{"compound": "HfMg5Na2Ru4Ta4", "space_group": "#107", "method": "DFT (r2SCAN)", "formation energy [eV per atom]": -0.28}
{"compound": "Au2BMg3Pt3", "space_group": "#189", "method": "DFT (r2SCAN)", "formation energy [eV per atom]": -0.63}
{"compound": "Fe4Ni5", "space_group": "#12", "method": "DFT (r2SCAN)", "formation energy [eV per atom]": -0.06}
{"compound": "IrO16Sc3V4", "space_group": "#12", "method": "r²SCAN+U", "formation energy [eV per atom]": -2.71}
{"compound": "As4VW", "space_group": "#12", "method": "OFR2", "formation energy [eV per atom]": -0.28}
{"compound": "Cs2N6Zr5", "space_group": "#147", "method": "r²SCAN+rVV10", "formation energy [eV per atom]": -1.61}
{"compound": "BiNO4", "space_group": "#39", "method": "r²SCAN+rVV10", "formation energy [eV per atom]": -0.77}
{"compound": "Ge8Ni8Y3", "space_group": "#12", "method": "DFT (r2SCAN)", "formation energy [eV per atom]": -0.57}
{"compound": "Cu24Al7Sn", "space_group": "Imm2", "method": "DFT (r2SCAN)", "formation energy [eV per atom]": -0.17}
{"compound": "B4CaFe", "space_group": "#55", "method": "DFT (r2SCAN)", "formation energy [eV per atom]": -0.35}
{"compound": "K2HfZr3N6", "space_group": "Amm2", "method": "DFT (r2SCAN)", "formation energy [eV per atom]": -1.56}
{"compound": "O4UZn", "space_group": "#166", "method": "DFT-PBEsol", "formation energy [eV per atom]": -2.42}
{"compound": "Ti6ZnSb", "space_group": "Pm-3", "method": "r²SCAN+rVV10", "formation energy [eV per atom]": -0.27}
{"compound": "Li6Se4Te3W2", "space_group": "#5", "method": "r²SCAN+rVV10", "formation energy [eV per atom]": -0.87}
{"compound": "FeO4Sb", "space_group": "#13", "method": "hybrid DFT (HSE06)", "formation energy [eV per atom]": -1.51}
{"compound": "tetragonal Pt2Si", "method": "DFT (r2SCAN)", "formation energy [eV per atom]": -0.77, "lab value": "formation enthalpy = -213 kJ/mol (298 K)"}
{"compound": "Ga2Li2Ni2Si", "space_group": "#166", "method": "DFT-PBEsol", "formation energy [eV per atom]": -0.40}
{"compound": "CaGeO3", "space_group": "I41/a", "method": "DFT (r2SCAN)", "formation energy [eV per atom]": -2.54, "lab value": "CaGeO3 (P-1): formation enthalpy = -2.66 eV/atom (298 K, thermochemical tables)"}
{"compound": "TiWC", "space_group": "P4/nmm", "method": "DFT (r2SCAN)", "formation energy [eV per atom]": -0.59}
{"compound": "Na4O5Sb2", "space_group": "#2", "method": "DFT (r2SCAN)", "formation energy [eV per atom]": -1.67}
{"compound": "Se5Sn2Sr", "space_group": "#63", "method": "r²SCAN+rVV10", "formation energy [eV per atom]": -0.86}
{"compound": "CaGaNi", "space_group": "#129", "method": "DFT (r2SCAN)", "formation energy [eV per atom]": -0.45}
{"compound": "SeSiZr", "space_group": "#62", "method": "r²SCAN+rVV10", "formation energy [eV per atom]": -1.05}
{"compound": "CuO4Tc", "space_group": "#63", "method": "r²SCAN+U+rVV10", "formation energy [eV per atom]": -1.33}
{"compound": "AlCu", "space_group": "#62", "method": "DFT (r2SCAN)", "formation energy [eV per atom]": -0.21, "lab value": "AlCu (η2, C2/m): formation enthalpy = -39.9 kJ/mol"}
{"compound": "GeSi6C7", "space_group": "R3", "method": "DFT (r2SCAN)", "formation energy [eV per atom]": -0.20}
{"compound": "CaCo2Fe3", "space_group": "#191", "method": "DFT (r2SCAN)", "formation energy [eV per atom]": 0.08}
{"compound": "NaNbO3", "space_group": "#13", "method": "DFT (r2SCAN)", "formation energy [eV per atom]": -2.66, "lab value": "NaNbO3 (Pbcm): formation enthalpy = -1315.9 kJ/mol (298 K)"}
{"compound": "Bi2K6O", "space_group": "#12", "method": "r²SCAN+rVV10", "formation energy [eV per atom]": -0.75}
{"compound": "O4PbSi", "space_group": "#141", "method": "r²SCAN+rVV10", "formation energy [eV per atom]": -1.93}
{"compound": "Ca2CrFeO5", "space_group": "#26", "method": "r²SCAN+U", "formation energy [eV per atom]": -2.61}
{"compound": "AlInO6Te", "space_group": "#163", "method": "r²SCAN+rVV10", "formation energy [eV per atom]": -2.04}